Computed values

crystal & space group & case & method & volume [Å³/atom] & experiment \\
\hline
HgCdS$_{2}$ & No. 8 & - & hybrid DFT (HSE06) & 25.7 & - \\
In$_{4}$SiS$_{3}$ & No. 13 & - & r2SCAN+D4 & 21.8 & - \\
Pb$_{3}$Sn$_{3}$Se$_{5}$Te & No. 156 & - & DFT (r2SCAN) & 29.2 & - \\
Mg$_{2}$SrSb$_{2}$O$_{8}$ & No. 148 & - & MACE-MPA-0 (machine-learned potential) & 14.0 & - \\
Mn4FeRu3Ni4Ga4 & P-43m & - & DFT-PBEsol & 12.2 & - \\
krypton (Kr) & No. 194 & - & HSE06+D3 & 55.6 & - \\
Hf$_{3}$Ge$_{2}$ & No. 127 & - & DFT (r2SCAN) & 18.7 & - \\
AuRhNb & No. 107 & - & DFT (r2SCAN) & 16.4 & - \\
WNb$_{11}$ & No. 71 & pressurized to 5 GPa & hybrid DFT (HSE06) & 17.2 & - \\
tellurite (tellurium dioxide) & - & pressurized to 6 GPa & HSE06+D3 & 13.7 & TeO2 (Pbca) at ambient pressure: volume = 15.36 Å³/atom (diffraction) \\
In$_{2}$Ir & No. 70 & (001) in-plane biaxial strain of +1.5% & DFT-PBEsol & 20.0 & - \\
Zn$_{4}$Ag$_{5}$W & No. 123 & - & DFT (r2SCAN) & 15.6 & - \\
C15 Cr$_{2}$Nb & No. 227 & pressurized to 4.5 GPa & DFT (r2SCAN) & 13.4 & Cr2Nb (Fd-3m) at ambient pressure: volume = 14.13 Å³/atom (diffraction) \\
L12 Pd$_{3}$Fe & No. 221 & - & hybrid DFT (HSE06) & 14.5 & - \\
HfLaNO$_{2}$ & No. 51 & pressurized to 2.5 GPa & DFT (r2SCAN) & 13.8 & - \\
Co$_{4}$Ru$_{2}$NbTa & No. 25 & - & DFT-PBEsol & 12.5 & - \\